Computed values

cubic Au1 Mo1 Ta2 in Fm-3m, #225 by EAM (force field) (remark: without LO-TO splitting) -> highest optical phonon frequency at Γ 150 1/cm
silicon-III by PBEsol (remark: doubtful: differences from other cells or methods may come from unequal k-meshes, smearings or other settings; without LO-TO splitting) -> highest optical phonon frequency at Γ 458 1/cm [observed: Si (diamond, Fd-3m): highest zone-centre phonon = 520.2 cm⁻¹ (single crystal, 298 K, Raman scattering)]
orthorhombic S (sulfur) in Cmcm, #63, at p = 8 GPa by TPSSh -> theoretical band gap 0.94 eV [observed: S (Fddd) at ambient pressure: band gap = 2.65 eV (298 K)]
orthorhombic Ag2 Al1 Ti1 in Cmcm, #63 by PET-OMat-S (machine-learned potential) -> ΔE_f -0.09 eV/atom
orthorhombic PdSe2 (palladium diselenide) in Pbca, #61 by optB86b-vdW -> cell volume per atom 20.1 Å³ per atom [observed: volume = 21.20 Å³/atom (diffraction)]
monoclinic Li1 Rb1 S2 Zn1 in C2/c, #15 by r2SCAN -> mean clamped-ion dielectric constant 4.011, long-wavelength refractive index n_∞ averaged over polarisation directions 2.003
TaNbRu4Ir2 in I4/mmm by PBEsol -> cell volume per atom 14.4 Å³ per atom
cubic Al2 Mn1 V1 in F-43m, #216, -3% [110] uniaxial strain by PBEsol -> theoretical lowest direct bandgap 0.554 eV
tetragonal La1 N2 Ti1 in P4/mmm, #123, in the LaMoN2 lattice by TM -> near-Fermi-level density of states (DOS, window half-width ≈ 0.2 eV) 0.477 states/eV per atom, average Fermi velocity 2.856 10⁵ m/s
AcCuF6 in C2/m, at 5 GPa by r²SCAN+rVV10 -> magnetic moment per atom 0.00 μB/atom
hexagonal As1 Ti6 Zn2 in P-62m, #189 by HSE12s -> theoretical band gap 0.00 eV
monoclinic C6 Nb1 Ta4 Ti1 in C2/m, #12 by r²SCAN+SOC -> ΔE_f -0.82 eV/atom
cubic Al3 In1 Se4 in Pm-3m, #221, +1.6% [110] uniaxial strain by optB88-vdW (remark: without LO-TO splitting) -> highest optical phonon frequency at Γ 176 1/cm
SnPb3F4Br4 in Cm, -0.8% uniaxial strain along [010] by DD-RSH-CAM+SOC -> theoretical band gap 3.46 eV
trigonal Ba1 Ca2 Mg6 Sb6 in P-31m, #162 by PET-OMat-S (machine-learned potential) -> ΔE_f -0.71 eV/atom
Ti2MoC in C2/m, on the lattice of Ti2NbC by r2SCAN (remark: without LO-TO splitting) -> highest optical phonon frequency at Γ 619 1/cm